La₂Zn in C2/c by PBEsol -> average nearest-neighbor distance at the 12-coordinate Zn site 3.389 Å
lithium borocarbide in P-6m2 by HSE03 -> calculated VBM–CBM gap 0.00 eV
HfZrSi in P4/nmm by HSE06 (remark: without LO-TO splitting) -> top zone-centre optical mode 338 cm⁻¹
SeTe₇TiZr₃ in Pm by SOGGA -> near-Fermi-level density of states (DOS, window half-width ≈ 0.4 eV) 0.404 states/eV per atom
MoCo in P4/mmm by r2SCAN+rVV10 -> mean atomic volume 12.6 Å3/atom
F₂HNa₃ in Immm, +1.6% uniaxial deformation along [001], cell otherwise fixed by G0W0+BSE -> exciton binding energy (lowest direct state) 1.927 eV, photon energy of the first optically allowed exciton resonance 7.307 eV, index of refraction at 589 nm (excitons included) 1.468
Al₉CuMo₂ in P312 by PBEsol -> enthalpy of formation -0.17 eV atom⁻¹
CaCo₂O₆ in P-31m, +0.75% uniaxial strain parallel to [11-20] by PET-OMat-S (machine-learned potential) -> lowest Γ-point phonon frequency excluding acoustic modes (imaginary reported as negative) 167.7 cm⁻¹
HfAuCu4 in F-43m by HSE06 -> mean atomic volume 13.9 Å3/atom
TiIr in Cmmm, -1.5% biaxial strain in the (001) plane by HSE06 -> mean atomic volume 14.4 Å3/atom; vs observed: unstrained TiIr (P4/mmm): volume 14.74 Å³/atom (diffraction)
CuIr₂Zn in P4mm by rev-vdW-DF2 -> mean atomic volume 13.5 Å3/atom
LaSi₃Ti in P6₃/mmc by r2SCAN -> enthalpy of formation -0.72 eV atom⁻¹
AuCaGaIn in C2/m by HSE06 -> near-Fermi-level density of states (DOS, window half-width ≈ 0.2 eV) 0.244 states/eV per atom
Ge₂HfO₈Pb in Cmm2 by HSE06 -> calculated VBM–CBM gap 2.53 eV
AgBr₂Na in R-3m by PBEsol+D3(BJ) -> enthalpy of formation -1.10 eV atom⁻¹
lead metatantalate in C2/m by PBEsol -> bulk modulus B 99 GPa
Ru2NiPtO8 in Immm by r2SCAN -> enthalpy of formation -1.01 eV atom⁻¹
AlCu₂ in Cmcm by AM05 -> near-Fermi-level density of states (DOS, window half-width ≈ 0.2 eV) 0.290 states/eV per atom
AgCu₂Pt in P-6m2 by r2SCAN -> elastic Debye temperature θ_D 291.6 K
Ba2ZnO3 in Immm by r2SCAN+D3(BJ) (remark: without LO-TO splitting) -> top zone-centre optical mode 429 cm⁻¹
SrGaBS4 in P4/nbm by r2SCAN+D3(BJ)-ATM+SOC -> hole effective mass m_h* harmonically averaged over directions 0.763 m0
magnesium germanium nitride in R-3m by PET-OMat-S+D3(BJ) (machine-learned potential) -> elastic stiffness c44 128.2 GPa, Voigt-Reuss-Hill Poisson ratio ν_VRH 0.166, polycrystalline longitudinal elastic wave velocity v_l 8.381 km s⁻¹, transverse wave speed c_T in a polycrystalline solid 5.305 km s⁻¹, elastic Debye temperature θ_D 822.7 K
B₃Ir₂ in P6₃/mmc by PBEsol -> mean atomic volume 10.1 Å3/atom
Ga₂NP in P3m1 by r2SCAN (remark: without LO-TO splitting) -> top zone-centre optical mode 644 cm⁻¹